* cubic barium tin oxide (space group Pm-3m): HSE06 total magnetic moment per atom 0.0 μ_B/atom
* wurtz-kesterite Cu2ZnGeO4, (110) slab: r2SCAN (remark: may be polar) specific surface energy 0.6 J m-2
* InGaN2 (space group P-4m2): HSE06 calculated band gap 0.8 eV [lab value: In0.5Ga0.5N (alloy, wurtzite, P63mc): band gap = 1.75 eV (film, 295 K, optical absorption)]
* Mg2SnS4 (space group Pnma), In on Sn's site: r²SCAN, against HSE06's band edges position of the defect's donor level below E_CBM 2.79 eV, dopant acceptor level above the VBM 0.74 eV, depth of the deepest CTL from the closest band edge 0.74 eV
* Ta5Nb3C4 (space group Pm), neutral v_C center: r2SCAN change in total cell magnetization due to one vacancy 0.00 μ_B
* Ta4SbSe (space group Cmmm): r2SCAN total magnetic moment per atom 0.0 μ_B/atom
* SrBi2O4 (space group Pbam): r²SCAN+rVV10 calculated band gap 2.2 eV
* AlNbMoO6 (space group Cmmm): r²SCAN+rVV10 largest local moment 0.44 μ_B, magnetization 0.00 T, E(lowest non-FM order) − E(FM) -8 meV per magnetic atom
* HfZr2WC4 (space group R-3m), (10-14) slab: r2SCAN specific surface energy 2.5 J m-2
* ZnScZr2N2 (space group P63/mmc), neutral N vacancy: r2SCAN change in total cell magnetization due to one vacancy 0.75 μ_B
* NaBiNiWO6 (space group P21): r²SCANh E_f -1.9 eV/atom
* Sr3GaN3 (space group P21/c), (100) surface: the study of adsorption in HSE06 (starting from r²SCAN+rVV10's structures) DFT-HSE06 adsorption energy of atomic oxygen 0.62 eV, DFT-HSE06 adsorption energy of atomic sulfur -1.26 eV, E_ads(O) − E_ads(S) (HSE06) 1.88 eV
* VO2F (space group Cc): HSE06 calculated minimum direct energy gap 3.03 eV
* Zn2SnSiN4 (space group Pmn21), Al_Si center: the study of a defect (r²SCAN+rVV10, against HSE06's band edges) formation energy of the defect with the Fermi level at mid-gap, under growth conditions that favour it 0.82 eV
* CaCeTiN3 (space group C2/c): r2SCAN calculated density 4.87 g/cm³, energy above the convex hull of competing phases 58 meV/atom, cohesive energy (E_coh) 5.79 eV/atom
* CdZn3In2Al2As4S4 (space group P1): r2SCAN E_b (hydrogenic donor) 16.0 meV, effective Bohr radius of a hydrogenic donor 41.4 Å, ε_static (point-charge screening) 10.9